First-principles data

PET-OMAD-S+D3(BJ) (machine-learned potential) predicts that Sb2Se2Te [R-3m, no. 166] (+1% (0001) biaxial strain) has a lowest q = 0 optical phonon frequency ν_opt (minus sign if imaginary) of 60.97 cm-1.

MACE-MPA-0 (machine-learned potential) gives a freestanding sheet of palladium ditelluride (in-plane εxx = εyy = -1%) a lowest q = 0 optical phonon frequency ν_opt (minus sign if imaginary) of 47.51 cm-1.

BLYP gives ordered TlBr0.5I0.5 [P4/mmm, no. 123] a direction-averaged hole mass mh (harmonic mean) of 0.489 m₀, an isotropic shear modulus μ (Hill approximation) of 5.96 GPa, an aggregate Young's modulus Y (VRH) of 15.59 GPa, an elastic stiffness c11 of 21.33 GPa and an elastic stiffness c12 of 13.63 GPa.

DFT-PBE predicts that a freestanding sheet of GeBiSbSe4 has an a-axis length of 4.090 Å, a lattice parameter b of 7.179 Å, a mean nearest-neighbour (NN) spacing of 2.729 Å and a separation of the outermost nuclei along the surface normal of 10.34 Å.

DFT-PBEsol gives ordered Zr0.25Ti0.75Si [Pm, no. 6] (+1% (100) biaxial strain) a longest center-to-vertex distance in the Si coordination polyhedron of 2.861 Å and an out-of-plane strain ε⊥ for the (100) orientation of -0.596 %.

DFT-PBEsol predicts that Li2NbBiO6 [R3, no. 146] (+4.5% biaxial strain in (0001), no Poisson relaxation) has a ΔE vs. the undeformed cell of 32.68 meV atom⁻¹ and an average in-plane normal stress (+ tensile, − compressive) of 9.601 GPa.

MACE-MPA-0+D3(BJ) (machine-learned potential) gives ordered Al0.5InGa0.5O3 [R3, no. 146] a formation energy of -2.20 eV per atom.

HSE06@PBE gives Ga2TeSe [R3m] (+2% biaxial strain in the (0001) plane) (remark: doubtful: the gap is so narrow that the bands may be crossed or inverted) a calculated band-gap energy of 0.10 eV. Experimentally, GaTe0.5Se0.5 (alloy, monoclinic, C2/m) has a band gap of 1.8 eV (nanostructure, photoluminescence).

PET-OMat-S+D3(BJ) (machine-learned potential) gives ordered InTe0.25Se0.5S0.25 [P3m1, no. 156] an elastic stiffness c44 of 8.12 GPa.

PBE+U gives GdMn4B4 [P4_2/nmc, no. 137] a formation energy of -0.34 eV per atom.

PBE+D3(BJ) predicts that MoNbSe4 [P-6m2, no. 187] has an average volume per atom of 20.4 A^3/atom.

DFT-PBEsol predicts that Mo2Ti3N5 [Immm, no. 71] has an average volume per atom of 9.5 A^3/atom.